DFT results

Li2MoO4 (lithium molybdenum oxide) (Fd-3m, No. 227)
functional: r²SCAN
remark: without LO-TO splitting
maximum zone-center phonon frequency (no LO-TO splitting): 910 cm^-1

LiCa2NiN2 (lithium calcium nickel nitride) (Pmmm, No. 47)
functional: r²SCAN
decomposition energy (negative if stable): -6 meV per atom
DOS(E_F): 0.21 per eV per atom

BiIO2Pb (Cmmm, No. 65)
functional: HSE06
computed band gap E_g: 2.81 eV
lab value: BiIO2Pb (alloy, I4/mmm): band gap = 2.39 eV (optical absorption edge)

As2Ga2O7Sr (R32, No. 155)
functional: r²SCAN
splitting between the top two valence bands at the VBM: 0.64 eV
minimum energy separation to the next conduction band for states near the CBM: 0.77 eV
minimum energy spacing between the highest and second-highest valence bands near the band edge: 0.02 eV
splitting between the spin-up and spin-down conduction band minima: 0.00 eV
magnitude of the exchange splitting of the valence band edge: 0.00 eV

Pd3HgTlSe2 (R-3m)
functional: PBEsol
PBEsol temperature derivative of pressure at constant volume and 300 K: 3.74 MPa/K

HLi2N (Pnma, No. 62)
functional: HSE06
computed minimum direct energy gap: 3.57 eV

Lu-Pt compound LuPt (Pm-3m, No. 221)
functional: PBEsol
ρ: 15.91 g/cm³
DOS(E_F): 0.49 per eV per atom

Na3As (sodium arsenide) (P63/mmc, No. 194)
functional: G₀W₀@r2SCAN (with r2SCAN's spin-orbit coupling added)
computed direct bandgap E_g,dir (G0W0 with SOC): 1.15 eV
computed ΔE_g (direct minus fundamental, SOC-corrected G0W0): 0.00 eV

YIrSe3 (yttrium iridium selenide) (Cmcm, No. 63)
functional: r²SCAN
ΔH_f: -1.21 eV atom⁻¹

Bi2HgTe4 (bismuth mercury telluride) (R-3m, No. 166)
functional: optB88-vdW
volume per atom: 33.6 Å3/atom

N-phase NaNbO3, start: r²SCAN
functional: G₀W₀@r2SCAN
minimum direct G0W0 band gap (r2SCAN starting point): 4.60 eV
G₀W₀/r²SCAN gap difference E_g(direct) − E_g(fundamental): 0.00 eV
lab value: NaNbO3 (Pbcm): smallest direct gap = 4.45 eV (295 K, spectroscopic ellipsometry)

NaCu2TaS4 (sodium copper tantalum sulfide) (P-42m, No. 111)
functional: r2SCAN+rVV10
ρ: 4.03 g/cm³
cohesion energy: 4.63 eV atom⁻¹

Li4Ni3FeO8 (lithium nickel iron oxide) (P-1, No. 2)
functional: r2SCAN+U, harmonic
softest zone-centre optic mode frequency (r²SCAN+U, negative when imaginary): 153 cm^-1
r2SCAN+U maximum zone-center phonon frequency without the nonanalytic correction: 594 cm^-1
wavenumber of the softest cell-doubling mode from r²SCAN+U (negative when imaginary): 84 cm^-1
frequency of the most unstable phonon mode from r²SCAN+U (negative, or 0 if all modes are stable): 0 cm^-1
maximum phonon frequency ω_max calculated with r²SCAN+U: 639 cm^-1
average vibrational frequency from r2SCAN with a Hubbard U correction: 372 cm^-1

H2KO3PS (Cm, No. 8)
functional: crystal optics for second-harmonic generation (r2SCAN's bands, shifted to HSE06's gap)
shortest phase-matching SHG output wavelength: 258 nm
optical birefringence at 1064 nm: 0.080

Ca6Y2NiGe (Amm2)
functional: r²SCAN
maximum atomic magnetic moment μ_max: 0.06 Bohr magnetons
J_s: 0.03 T
modulus of the electron spin polarization P(E_F): 12 %

P4Rb2SiZn3 (C222, No. 21)
functional: r2SCAN+rVV10
volume per atom: 22.1 Å3/atom

monoclinic F6KLuRb2
functional: r2SCAN+rVV10
ΔH_f: -3.60 eV atom⁻¹

SnSeS (P21/m)
functional: r2SCAN+rVV10
ΔH_f: -0.48 eV atom⁻¹

LuRhH3 (lutetium rhodium hydride) (Pm-3m, No. 221)
functional: PBE
computed band gap E_g: 0.00 eV

Hf2TaAuB4 (P-6m2)
functional: r²SCAN
volume per atom: 12.0 Å3/atom

rock-salt ScS (Fm-3m)
functional: linear response in PBEsol
λ_ep: 0.73
lab value: electron–phonon coupling constant = 0.61 (rocksalt, ceramic, by McMillan's formula, specific heat with McMillan formula)

β-brass (CuZn) (Pm-3m, No. 221)
functional: r²SCAN
ρ: 8.61 g/cm³
decomposition energy (negative if stable): 2 meV per atom
cohesion energy: 2.79 eV atom⁻¹
DOS(E_F): 0.23 per eV per atom
lab value: density = 8.32 g/cm³ (zhanghengite, calculated from X-ray cell)

full-Heusler AlCo2Mn
functional: r²SCAN
minimum plasma frequency over all directions: 2.20 eV
intraband plasma frequency maximised over crystal directions: 2.20 eV
root mean square Fermi velocity: 2.32 10⁵ m/s
bulk resistivity times mean free path, ρ_0λ: 26.6 10⁻¹⁶ Ω m²
ρλ along the best axis: 26.6 10⁻¹⁶ Ω m²
ρλ figure of merit along the least favorable axis: 26.6 10⁻¹⁶ Ω m²

Mn2Ga2S5 (manganese gallium sulfide) (P-3m1, No. 164)
functional: r2SCAN+rVV10
magnetization M: 0.00 μB/atom